DFT results

crystal  symmetry  case  theory  remark  volume [Å3/atom]  lab value
Fe4PdPtB4  #83  NM calculation  DFT-r2SCAN  -  9.3  -
In2Al4Sb3As3  #156  -  DFT (LDA)  -  26.8  -
CdClI  #12  -  optB88-vdW  -  29.6  -
Ba2YAgO4  #123  at p = 5 GPa  DFT-r2SCAN  -  19.1  -
SrMg2Hg6  #71  -  MACE-MPA-0 (machine-learned potential)  doubtful: it relaxed to a cell whose proportions differ from the given one's by over 8%  25.5  -
GaSb2Se  #160  -  rev-vdW-DF2  -  26.6  -
WMoAs2Br2  #156  (0001) biaxial strain, ε = +2%  r²SCAN+rVV10  -  21.2  -
Co5Pt2PdNi2  #123  -  MACE-MPA-0 (machine-learned potential)  -  12.6  -
MnHg3S2Te2  #166  -  DFT-PBEsol  -  22.7  -
Hf4MnRh3  #123  uniaxial strain ε = +1.6% along [110]  DFT-r2SCAN  -  16.9  -
Cs2YScSe4  #164  (11-20) biaxial strain, ε = +3.6%  PET-MAD-S 1.6 (machine-learned potential)  -  32.6  -
arsenic(II) sulfide  #164  -  r²SCAN+D3(BJ)  -  20.9  AsS (P21/c): volume 25.13 Å³/atom (293 K, diffraction)
sodium indate  #166  -  PBEsol+D3(BJ)  -  12.0  -
Mg12Ag2AlGa  #65  (001) biaxial strain, ε = +1%  PET-OMat-S (machine-learned potential)  -  21.2  -
Al3Te2Se2  C2/m  +0.75% biaxial strain in the (100) plane  WC  -  23.8  -
Pt6Mn5Fe  #12  -  DFT-r2SCAN  not the ground state  15.1  -
Co2Ir  I4/mcm  -  MACE-MPA-0 (machine-learned potential)  -  13.5  -
Sc2S2Te  #164  -  DFT-r2SCAN  -  23.0  -
Mg4SSe2Te  Fmm2  -  DFT-r2SCAN  -  26.9  -
IrCo8  I4/mmm  at 12 GPa  DFT-PBEsol  -  10.4  -
Hf2Mn2Zn  Immm  -  vdW-DF-cx  -  15.6  -
Sc7BiO4S8  #107  -  SevenNet-l3i5 (machine-learned potential)  -  17.9  -
Au5Cu4Bi  #156  -  DFT-r2SCAN  -  17.3  -
double perovskite tricalcium tungstate  -  at p = 4.5 GPa  DFT-r2SCAN  -  12.6  Ca3WO6 (P21/c) at ambient pressure: volume 12.91 Å³/atom (diffraction)